Computed values

gamma-CuBr (space group F-43m)
functional: DFT-PBEsol
volume: 21.7 Å³/atom
expt.: volume = 23.03 Å³/atom (diffraction)

AlBN2 (space group Amm2), at 1 GPa
functional: rVV10
hole mass (harmonic mean over directions): 1.718 m_e

TeSe3 (space group P4/mmm), +0.8% uniaxial strain along [001]
functional: DFT (LDA)
lowest optical phonon at the zone centre (negative if imaginary): 62.90 cm⁻¹

Cd2Si2P3I3 (space group No. 8), at 4 gigapascals
functional: rev-vdW-DF2
volume: 22.3 Å³/atom

Pd3Ir (space group No. 221)
functional: DFT-PBE
lowest optical phonon at the zone centre (negative if imaginary): 132.1 cm⁻¹

In2CuSn3 (space group P63/mmc)
functional: DFT-r2SCAN
volume: 25.4 Å³/atom

TiReSe4 (space group No. 187)
functional: DFT-PBE
remark: doubtful: it includes the strain energy of another functional's geometry
formation energy: -0.56 eV/atom

ZnAuGaO4 (space group No. 160)
functional: DFT-PBEsol
formation energy: -1.03 eV/atom

In3Au5Se4 (space group C2/m)
functional: MACE-MPA-0 (machine-learned potential)
shear modulus (Hill average): 5.21 GPa
Young's modulus (Hill average): 14.61 GPa

InTaO4 (space group I41/amd)
functional: DFT-PBEsol
volume: 12.2 Å³/atom
expt.: InTaO4 (P2/c): volume = 11.98 Å³/atom (diffraction)

BaP2V2O8 (space group P-3)
functional: PBE+U
magnetic moment: 0.00 μB/atom

ordered Hg0.5Zn0.5S (space group No. 186), uniaxial strain ∥ [1-100]: +1.5%
functional: PET-OMAD-S+D3(BJ) (machine-learned potential)
energy relative to the unstrained cell: 0.866 meV/atom
uniaxial stress, positive in tension: 0.866 GPa

Cu3Bi2 (space group No. 164)
functional: DFT-PBE
density: 9.170 g/cm³
mean distance to the nearest neighbour: 2.585 Å
lattice constant a: 4.079 Å
lattice constant c: 7.648 Å
mean distance from the Cu site to its first shell of neighbours: 2.726 Å

FeB-type lanthanum monosilicide
functional: DFT-PBEsol
density of states within about 0.2 eV of the Fermi level: 0.894 states/eV per atom
melting point: 1649 K
expt.: melting point = 1893 K (polycrystal, differential thermal analysis)

4H-elemental silver (space group No. 194), uniaxial strain ∥ [1-100]: +0.75%
functional: EAM (force field)
remark: without LO-TO splitting
highest zone-center phonon: 166 cm-1

alpha-quartz silicon dioxide
functional: PET-MAD-S 1.6 (machine-learned potential)
volume: 12.6 Å³/atom
expt.: volume = 12.56 Å³/atom (diffraction)

Cs2SnGeCl6 (space group No. 6)
functional: DFT (LDA)
remark: doubtful
hole mass (harmonic mean over directions): 1.577 m_e

In3AlN4 (space group P-43m)
functional: HSE06@PBE
calculated smallest direct gap: 1.334 eV

ordered Cd0.5Hg0.5O (space group No. 123), uniaxial strain ∥ [100]: +2.25%
functional: DFT-PBEsol
density of states within about 0.2 eV of the Fermi level: 0.165 states/eV per atom
mean Fermi velocity: 3.728 10⁵ m/s
energy relative to the unstrained cell: 1.685 meV/atom
uniaxial stress, positive in tension: 1.858 GPa

Mg2Ni3P (space group No. 166), uniaxial strain ∥ [0001]: +0.5%
functional: DFT-PBE
volume: 13.0 Å³/atom

CdZn3Te4 (space group P-43m)
functional: DFT (LDA)
hole mass (harmonic mean over directions): 0.160 m_e

zirconium orthosilicate (space group No. 216)
functional: PBE+U
calculated smallest direct gap: 4.888 eV

InGaPAs (space group P-4m2), +1.5% biaxial strain in the (001) plane
functional: GFN1-xTB (tight binding)
volume: 24.8 Å³/atom

PbZn5STe5 (space group No. 156)
functional: DFT-PBEsol
remark: without LO-TO splitting
highest zone-center phonon: 292 cm-1